Simulation summary

PBEsol run on TiNb3O8 in P2/m finished: formation energy = -2.8 eV/atom
PBEsol run on cubic ZrCa₆O₈ in Fm-3m finished: electron effective mass = 0.71 m_e
PBE run on chalcopyrite CuInSe2 in I-42d, +1% biaxial strain in the (001) plane finished: energy relative to the unstrained cell = 0.779 meV/atom, mean in-plane stress, positive in tension = 0.568 GPa
PBEsol run on trigonal SnGe₂Te₃ in P-3m1, +4.5% uniaxial deformation along [11-20] finished: lattice constant a = 4.286 Å, lattice constant c = 10.31 Å, density = 6.393 g/cm³, mean distance to the nearest neighbour = 2.991 Å, shortest distance from Ge to its first shell of neighbours = 2.964 Å, longest distance from Ge to its first shell of neighbours = 3.009 Å
WC run on tetragonal Sn₄As in I4/mmm finished: density of states within about 0.2 eV of the Fermi level = 0.565 states/eV per atom
PBE run on orthorhombic MnHgTe₂ in Pmmm (remark: doubtful: it includes the strain energy of another functional's geometry) finished: formation energy = 0.0 eV/atom
PBEsol run on Zr2FePd3 in R-3m finished: density = 9.464 g/cm³, mean distance to the nearest neighbour = 2.678 Å, lattice constant a = 5.256 Å, lattice constant c = 12.27 Å, mean distance from the Pd site to its 12 nearest neighbours = 2.811 Å
PBEsol run on C15 LaNi2 in Fd-3m, -3% biaxial strain in the (001) plane finished: density of states within about 0.2 eV of the Fermi level = 0.587 states/eV per atom, energy relative to the unstrained cell = 12.66 meV/atom, mean in-plane stress, positive in tension = -4.651 GPa
r2SCAN run on orthorhombic ordered Sn₀.₇₅Si₀.₂₅O₂ in Pmmm (remark: doubtful: it includes the strain energy of another functional's geometry) finished: formation energy = -2.0 eV/atom
r2SCAN run on B1 AgCl finished: volume = 21 Å³/atom [observed: volume 21.33 Å³/atom (diffraction)]
PBEsol run on tetragonal VZrSr₂O₆ in P4/mmm finished: density of states at the Fermi level = 0.266 states/eV per atom, spin polarisation near the Fermi level = 99.81 %, largest spin moment on one atom = 0.909 μB
LDA run on monoclinic GeSi₂N₄ in Pm, at 3 gigapascals finished: hole mass (harmonic mean over directions) = 1.085 m_e
revPBE run on rhombohedral ordered Mg₀.₅Cd₀.₅Si₀.₅Ge₀.₅O₃ in R3, under biaxial strain of +2.25% in the (0001) plane, other dimensions fixed (remark: doubtful: it includes the strain energy of another functional's geometry) finished: energy relative to the unstrained cell = 4.970 meV/atom
PET-MAD-S 1.6 (machine-learned potential) run on rhombohedral AlB₄As₅ in R3m finished: volume = 15 Å³/atom
PBEsol run on Cu2Cd2N in P4/mmm (remark: doubtful: it relaxed to a cell whose proportions differ from the given one's by over 8%) finished: formation energy = 0.3 eV/atom
LDA run on hcp Y in P63/mmc, +0.75% uniaxial strain along [11-20] (remark: without LO-TO splitting) finished: highest zone-center phonon = 154 cm-1